CaPtO₃ [Cmcm, orthorhombic] by DFT-LDA -> unit-cell parameter a 3.110 Å, unit-cell parameter b 9.697 Å, c 7.241 Å [experiment: a = 3.126, b = 9.92, c = 7.351 Å (on the paper's own axes)]
hexagonal La₂O₂S by PBE0 -> unit-cell parameter a 4.046 Å, c 6.945 Å [experiment: a = 4.051, c = 6.943 Å (hexagonal)]